DFT results

Crystal, Symmetry, Case, Method, Remark, Result, measured
AsB, P63/mmc, "(0001) plane strained biaxially by +3%, remaining dimensions unchanged", DFT-LDA, -, lowest optical phonon at the zone centre (negative if imaginary) 23.82 cm⁻¹, -
FeSb, P63/mmc, ↑↓↑↓ spin stacking of (10-10) planes, DFT (PBEsol), -, net magnetic moment 0.00 μB/atom, -
ordered SnS1.5Se0.5, P3m1, -2.4% (0001) biaxial strain, PBE+D3(BJ), -, "hole mass (harmonic mean over directions) 0.465 m_e; energy relative to the unstrained cell 12.81 meV/atom; mean in-plane stress, positive in tension -3.755 GPa", -
sillimanite (Al2O5Si), Pnma, +3% (100) biaxial strain, DFT (PBEsol), -, theoretical band gap 4.64 eV, "unstrained Al2O5Si (Pnma): band gap 9.1 eV (single crystal, XPS valence edge plus core-level electron energy loss onset)"
CInMn3, Pm-3m, ferromagnetic configuration, PW91, -, density of states within about 0.4 eV of the Fermi level 0.913 states/eV per atom; spin polarisation near the Fermi level -36.36 %; largest spin moment on one atom 1.957 μB, -
Sr2RuNbO6, I4/m, "-4.5% biaxial strain in the (001) plane, other dimensions held", DFT (PBE), doubtful, energy relative to the unstrained cell 70.11 meV/atom, -
Ba2TiSnO6, P4/mmm, -, DFT (PBE), -, lattice constant a 5.794 Å; lattice constant c 4.120 Å; density 6.451 g/cm³; mean distance to the nearest neighbour 2.193 Å; shortest distance from Ba to its first shell of neighbours 2.897 Å; longest distance from Ba to its first shell of neighbours 2.906 Å, -
cubic Br6Rb2Sn, -, -, GW (G0W0 from PBE), -, theoretical smallest direct gap 3.292 eV, -
As5B4Ga, R3m, -, rSCAN, -, density of states within about 0.2 eV of the Fermi level 0.042 states/eV per atom, -
GaN3ScY, P3m1, -, DFT (PBEsol), -, volume 11.6 Å³/atom, -
BeLa2Sb2Te, P-6m2, -, DFT (PBE), -, hole mass (harmonic mean over directions) 0.454 m_e, -
WNbTe4, -, sheet, DFT-LDA, -, work function 5.17 eV, -
rhombohedral AlBiO3, -, -2.4% uniaxial deformation along [0001], vdW-DF2, -, hole mass (harmonic mean over directions) 1.219 m_e, -
Al2AsP, P21/m, -, PET-MAD-S 1.6 (machine-learned potential), -, volume 22.5 Å³/atom, -
MgZnSnO4, Imma, +0.8% biaxial strain in the (001) plane, DFT (PBEsol), -, theoretical smallest direct gap 0.899 eV, -
S2Se4Sn3, R3, -, PBE+D3(BJ), -, bulk modulus 35 GPa, -
As5Ga5InP, Cm, -1.5% (010) biaxial strain, MACE-MPA-0+D3(BJ) (machine-learned potential), -, volume 23.0 Å³/atom, -
AlGe2TaO6, Fm-3m, at 8 GPa, PET-OMat-S (machine-learned potential), -, volume 11.1 Å³/atom, -
Cs4MgAs2Cl12, R-3m, +0.5% biaxial strain in the (10-10) plane, HSE06@PBE, -, theoretical band gap 4.15 eV, -
B8 MgTe, -, +1% (10-10) biaxial strain, DFT (PBEsol), -, lattice constant c 6.875 Å; density 4.838 g/cm³; mean distance to the nearest neighbour 2.951 Å; shortest distance from Te to its first shell of neighbours 2.951 Å; longest distance from Te to its first shell of neighbours 2.972 Å; strain normal to the (10-10) plane -0.802 %, "unstrained MgTe (wurtzite, P63mc): density 3.85 g/cm³"
ordered GaTe0.5S0.5, P4/mmm, under an applied pressure of 1 GPa, revPBE, -, density of states within about 0.2 eV of the Fermi level 0.313 states/eV per atom; mean Fermi velocity 9.461 10⁵ m/s, -
Ba2CuSe3, P-6, -, PBE+D3(BJ), -, density of states at the Fermi level 1.575 states/eV per atom, -
AlLa2O6Sc, P4/mmm, -, r2SCAN meta-GGA, -, formation energy -3.69 eV/atom, -
La3Si2, P4/mbm, at 1 GPa, DFT-LDA, -, theoretical band gap 0.00 eV, -
GaP, R-3m, +3.6% (0001) biaxial strain, MACE-MPA-0 (machine-learned potential), -, volume 21.8 Å³/atom, unstrained GaP (F-43m): volume 20.24 Å³/atom (diffraction)
ordered InCl0.5I0.5, Amm2, +1.5% uniaxial deformation along [010], rev-vdW-DF2, -, volume 33.8 Å³/atom, -
Mn2Se4Zn, Fd-3m, -, PET-OMat-S (machine-learned potential), -, formation energy -0.51 eV/atom, -
CdMoO6Te, P-421m, +2% (001) biaxial strain, PBE+D3(BJ), -, lowest optical phonon at the zone centre (negative if imaginary) 36.82 cm⁻¹, -
C15 Al2Sc, Fd-3m, -0.75% uniaxial deformation along [111], DFT (PBEsol), -, "density of states within about 0.2 eV of the Fermi level 0.605 states/eV per atom; energy relative to the unstrained cell 0.504 meV/atom; uniaxial stress, positive in tension -1.263 GPa", -
In4TeSeS2, R3m, -, PBE+D3(BJ), doubtful: the gap is so narrow that the bands may be inverted, hole mass (harmonic mean over directions) 0.522 m_e, -
GeSi3, P-3m1, -, r²SCANh, -, theoretical band gap 1.05 eV, -
Cl6MnTi, -, nanosheet, r2SCAN meta-GGA, -, net magnetic moment 0.62 μB/atom, -